Computed values

C₆H₁₆N₂O₆ (P2₁); HSE06; calculated energy gap 5.5 eV
Pd13Te3 (Fd-3m); r²SCAN; C11 153 GPa; C12 146 GPa; C44 64.1 GPa
HgCdTe2 (P-4m2); r2SCAN+rVV10 shifted to the HSE06 gap; static refractive index n(0) 3.10; high-frequency dielectric constant ε_∞ 9.58; real refractive index (589 nm) 3.43; birefringence Δn at long wavelengths 0.015; 589 nm birefringence 0.024; E_onset (direct absorption, α = 1/μm) 0.76 eV
YNb₆Sn₆ (Immm); r²SCAN; ρλ along the worst axis 45.3 ×10⁻¹⁶ Ω m²
C10H10Cl5FeN2 (Ama2); HSE06; calculated energy gap 3.0 eV
La₃Zn₄Ge₂ (C2/m); r²SCAN; shortest Zn–Zn bond length 2.53 Å; shortest Zn–Ge bond length 2.56 Å; shortest La–Zn bond length 3.13 Å
Pd₃GaSn₂ (Cmcm); r²SCAN; width of the hyperbolic region 0.00 eV; average interband ε₂ between 800 and 2500 nm 35
RbTaB2O6 (Pmn21); r²SCAN; energy above the convex hull 0.0 meV atom⁻¹; cohesive energy (E_coh) 6.59 eV per atom; ρ 4.56 g/cc; formation energy per atom including spin-orbit coupling -2.780 eV per atom
LaZrSbO₆ (P3̄1c); r2SCAN shifted to the HSE06 gap; static refractive index n(0) 1.92; high-frequency dielectric constant ε_∞ 3.67; real refractive index (589 nm) 1.95; birefringence Δn at long wavelengths 0.069; 589 nm birefringence 0.074; Abbe's number 42
EuY₃ (Imm2); r²SCAN; ρλ along the worst axis 353 ×10⁻¹⁶ Ω m²
Rh₂GeSb (P2₁/m); r²SCAN; calculated energy gap including spin-orbit interaction 0.00 eV
K₂UCl₆ (P1̄); r2SCAN+U; m_h at 3° to [100] 25 mₑ
Sr2CaUO6 (P21/c); r2SCAN shifted to the HSE06 gap; E_onset (direct absorption, α = 1/μm) 4.90 eV; calculated absorption onset relative to the band gap 0.76 eV; E_onset (direct absorption, α = 10/μm) 5.19 eV; direct absorption coefficient at 589 nm 0.00 per μm; ideal solar cell efficiency for a 0.5 μm thick absorber with direct absorption only 0.0 %
Ba₂(HF)₃(AsF₆)(BF₄)₂F (P6₃/mmc); HSE06; calculated energy gap 8.3 eV
KLi3GeO4 (P-1); r²SCAN; atomic volume 11 Å³/atom; vs observed: volume 11.56 Å³/atom (diffraction)
K₂ZnSbH (P2₁/m); r2SCAN+rVV10; atomic volume 28 Å³/atom